Calculated properties

rubidium iron molybdate (RbFeMo2O8) [P-3m1] / revPBE+D3 (remark: D3 may have made this false) / formation energy per atom -1.78 eV per atom
Sr2InNbO6 [P21/c] / HSE06+D3 (remark: of the electrons alone, at long wavelengths) / index of refraction (n) 2.02 / refractive index anisotropy (Δn) 0.00864
Hg3S4Tl2 [C2/c] / RPBE (remark: it relaxed far from the starting structure) / formation energy per atom -0.17 eV per atom
orthorhombic perovskite scandium aluminate / PBE0 / shear modulus of a randomly oriented polycrystal 131 GPa / Young's modulus of a randomly oriented polycrystal 331 GPa / ν (polycrystalline) 0.260 / elastic stiffness c11 467 GPa / elastic stiffness c12 160 GPa / elastic stiffness c13 139 GPa; vs measured: shear modulus 140 GPa (perovskite, isotropic aggregate)
ZnAl2O4 spinel [Fd-3m] / vdW-DF3-opt2 (remark: without LO-TO splitting) / ω_max(Γ) 752 cm^-1; vs measured: highest zone-centre phonon 758 cm⁻¹ (single crystal, Raman)
CdI2-type germanium diiodide [P-3m1] / PBEsol / formation energy per atom -0.33 eV per atom; vs measured: formation enthalpy -77.83 kJ/mol (powder, 298 K, solution calorimetry)
orthorhombic divanadium carbide / PBE+D3 / formation energy per atom -0.50 eV per atom; vs measured: V2C (phase not stated): formation enthalpy -147.4 kJ/mol
B19 MoPt / PET-OMat (a learned potential that was trained on PBE), at its own relaxed structure and not DFT's / cell volume per atom 15.4 Å^3/atom
Ni2TiAl [Fm-3m] / r2SCAN+rVV10 / net spin moment 0.00 μ_B/atom
Li3N [P6/mmm], on the r2SCAN structure / G0W0@r2SCAN / calculated band-gap energy 2.32 eV; vs measured: band gap 2.2 eV (300 K)
iseite (Mn2Mo3O8), on the r2SCAN+U structure / LC-ωPBE / calculated direct gap Eg^dir 8.03 eV
YNiAl [P-62m] / revPBE+D3 / lattice constant a 6.828 Å / unit cell dimension c 3.875 Å; vs measured: a = 7.045, c = 3.845 Å (hexagonal ZrNiAl type, 300 K, powder XRD)
rhombohedral Bi2Se3 [R-3m] / BLYP (remark: it relaxed far from the starting structure; from a calculation that gave no moduli) / elastic stiffness c11 41.0 GPa / elastic stiffness c12 9.6 GPa / elastic stiffness c13 -0.2 GPa / elastic stiffness c33 -0.3 GPa / elastic stiffness c44 0.2 GPa / elastic stiffness c66 15.7 GPa
α-yttrium trialuminide / r2SCAN0 / formation energy per atom -0.50 eV per atom; vs measured: formation enthalpy -186 kJ/mol, or -0.481 eV per atom (give or take 0.019, at 298 K, by high-temperature Calvet calorimetry)
ScCu2 [I4/mmm] / PBEsol / cell volume per atom 14.5 Å^3/atom
Cu3SbSe4 [I-42m] / rev-vdW-DF2 / calculated band-gap energy 0.00 eV; vs measured: band gap 0.31 eV
rock-salt barium selenide [Fm-3m] / B3LYP / ion-clamped dielectric constant 4.50; vs measured: electronic permittivity 4.97 (rock-salt)
sodium beta-alumina (NaAl11O17) [P6_3/mmc] / BEEF-vdW / K0 151 GPa; vs measured: bulk modulus 150 GPa (beta alumina, ceramic, nominal composition)
α-As2Te3 [C2/m] / PBE+D3 / cell volume per atom 27.5 Å^3/atom; vs measured: volume 28.25 Å³/atom (diffraction)
perovskite potassium copper fluoride [I4/mcm] / optB86b-vdW / calculated band-gap energy 0.14 eV
monoclinic Cu6Sn5 / rev-vdW-DF2 / formation energy per atom -0.03 eV per atom; vs measured: formation enthalpy -77.4 kJ/mol, or -0.07293 eV/atom (η', 298 K)
ZnSO4·7H2O [P2_12_12_1] / rVV10 / formation energy per atom -1.16 eV per atom; vs measured: formation enthalpy -735.6 kcal/mol for ZnSO4(H2O)7, or -1.181 eV/atom (goslarite, 298 K)
cubic sodium chlorate / RPBE / calculated band-gap energy 5.63 eV
GaS9SbSm4 [Aea2], on the r2SCAN structure / r2SCAN0 (remark: 4f levels left out) / calculated band-gap energy 4.02 eV; vs measured: band gap 2.23 eV (orthorhombic)